Calculated properties

ZnAl2Se4 [I-42m], +1% biaxial strain in the (110) plane; mBJ; calculated smallest direct gap: 2.933 eV [experiment: ZnAl2Se4 (I-4): band gap = 3.52 eV (at 13 K, by optical spectroscopy, on a single crystal)]